- CaZrBi2 (space group R-3m): PET-OMAD-S (machine-learned potential) elastic constant C44 42.72 GPa, isotropic Poisson ratio (VRH) 0.298, polycrystalline P-wave velocity 3.344 km/s, polycrystalline transverse sound velocity 1.794 km/s, Debye temperature derived from elastic moduli 194.3 K
- rutile-type SiO2, (001) facet, 4.0 Å film: PBE ionization potential 7.01 eV [measured: SiO2 (amorphous): ionisation energy = 9.4 eV]
- PbBr2 (space group Pnma): LDA average electron effective mass 0.39 m_0
- LaNi4Pt (space group Cmmm): r²SCAN DOS near E_F (about ±0.4 eV) 0.836 states/eV per atom, spin polarization near the Fermi level -54.15 %, maximum local spin moment 0.539 μB
- ordered W0.25Mo0.75 (space group P4/mmm), (110) facet, 4.4 Å film: PBEsol DOS near E_F (about ±0.2 eV) 1.027 states/eV per atom
- Hf2N2ClBr (space group R3m): LDA average electron effective mass 0.96 m_0
- PtS2 (space group P-3m1), neutral S vacancy, 27-atom cell: r2SCAN+rVV10 (remark: doubtful: it relaxed to a cell whose proportions differ from the given one's by over 8%) calculated max. energy gap near E_F 0.276 eV, calculated energy gap between occupied and unoccupied states 0.276 eV [measured: undoped PtS2 (P-3m1): band gap = 0.95 eV (layer-type structure)]
- rhombohedral ZnIn2S4 (space group R3m), sheet, 2 layers: PBE+D3(BJ) energy of cleavage 0.67 J/m2
- tetragonal SnO, neutral Sn interstitial, 32-atom cell, O-rich: r2SCAN+rVV10 formation enthalpy 7.44 eV
- Ni3Al (space group Fm-3m): PBE volume 11.4 Å³/atom
- PbCaH4 (space group Pmn2_1), (100) facet, 7.2 Å film: PET-OMAD-S (machine-learned potential) specific surface energy 0.34 J/m2
- TiCrO4 (space group Pmn2_1), (100) facet, 8.7 Å film: WC E_vac − E_CBM 5.19 eV
- BiTeI (space group P3m1), sheet, 1 layer: PBE+D4 (remark: doubtful) ionization potential 5.54 eV
- Rb2AgInBr6 (space group Fm-3m): PBEsol formation energy from the elements -1.24 eV/atom
- rutile-type ZrO2 (space group P4_2/mnm), (001) facet, 6.5 Å film: HSE06@PBE calculated band gap E_g 5.93 eV [measured: bulk ZrO2 (phase not stated): band gap = 5.6 eV (nominal reported gap)]
- Fe4Ni (space group Fmmm), (010) facet, 6.0 Å film: PBEsol work function φ 4.61 eV
- ordered AlAs0.25P0.25Sb0.5 (space group Cm): PBE (remark: doubtful) direction-averaged optical dielectric constant 10.79
- Cu3Sn (space group P6_3/mmc), (0001) facet, 6.3 Å film: PBEsol calculated band gap E_g 0.00 eV [measured: bulk Cu3Sn (Cmcm): band gap = 0 eV (metallic, no gap)]
- θ-Al2O3 (space group C2/m), (001) surface, 5.5 Å film: PBE ionization potential 6.54 eV
- InGaAlSb3 (space group P3m1), neutral missing In atom, 24-atom cell: PBEsol average displacement of first-nearest-neighbor atoms away from the defect site -0.464 Å, maximum displacement of a host atom from its unrelaxed position 0.502 Å
- Ti2CN (space group Pmmn), (010) facet, 8.5 Å film: PBE work function φ 3.46 eV
- Ge2BiSbTe5 (space group Cm), (010) facet, 12.1 Å film: PBE ionization potential 4.34 eV
- ordered AuGa1.75Al0.25 (space group Amm2), neutral missing Ga atom (site 2 of 5), 24-atom cell: PBEsol DOS near E_F (about ±0.4 eV) 0.359 states/eV per atom
- Hf3WO8 (space group Cmmm), (100) surface, 6.8 Å film: PBE work function φ 4.27 eV